Calculated properties

PBE+D3(BJ) gives Sb2Se3 (No. 62) (-2% (100) biaxial strain) an energy relative to the unstrained structure of 5.661 meV per atom and a mean in-plane stress σ_∥ (positive = tensile) of -1.709 GPa.
DFT-r2SCAN gives In3NP2 (No. 6) (-2.4% biaxial strain in (001), no Poisson relaxation) (remark: doubtful: the result may have an error that comes from the set-up or the analysis) a longest In bond length in the first coordination shell of 2.540 Å.
DFT-PBE predicts that CsCl-type LaMg (remark: doubtful) has a volume per atom of 31.2 A^3/atom. In experiments on LaMg (Pm-3m), the volume is 31.17 Å³/atom (diffraction).
DFT-r2SCAN predicts that LiBeP (No. 129) (with the lattice vectors of LiBeAs) has a calculated band gap of 1.57 eV.
DFT-PBEsol gives Hf3W3Si2C4 (No. 156) (with the lattice vectors of Hf3W3Al2C4) a D(E) averaged from about 0.4 eV below to about 0.4 eV above E_F of 0.459 states/eV per atom.
WC gives RuH3 (R-3c) a net spin moment of 0.00 Bohr magnetons per atom.
DFT-PBE predicts that L12 Pd3Au (+1% (110) biaxial strain) has a D(E) averaged from about 0.2 eV below to about 0.2 eV above E_F of 1.327 states/eV per atom, an energy relative to the unstrained structure of 2.343 meV per atom and a mean in-plane stress σ_∥ (positive = tensile) of 2.317 GPa.
DFT (LDA) predicts that LuPt4P2 (No. 136) (remark: doubtful: it includes the strain energy of another functional's geometry) has a formation energy per atom of -0.78 eV atom⁻¹.
PBE0 gives Ga3PAsSb (No. 156) a calculated band gap of 1.11 eV.
DFT-HSE06 gives FeCuIr4Se8 (No. 216) (+1% axial strain in the [001] direction) (remark: not the ground state) a net spin moment of 0.36 Bohr magnetons per atom.
DFT (LDA) predicts that K2Ag2SeTe (No. 99) (+2.4% axial strain in the [001] direction) has a calculated E_g (direct) of 0.307 eV.
DFT-PBE gives Sr2SnTiO6 (No. 123) a theoretical density of 5.572 g/cm³, an avg. NN distance r_NN of 2.143 Å, a length of lattice vector a of 4.033 Å, a c-axis lattice parameter of 8.022 Å and a ⟨d⟩ from the Sn site to its 6 NNs of 2.039 Å.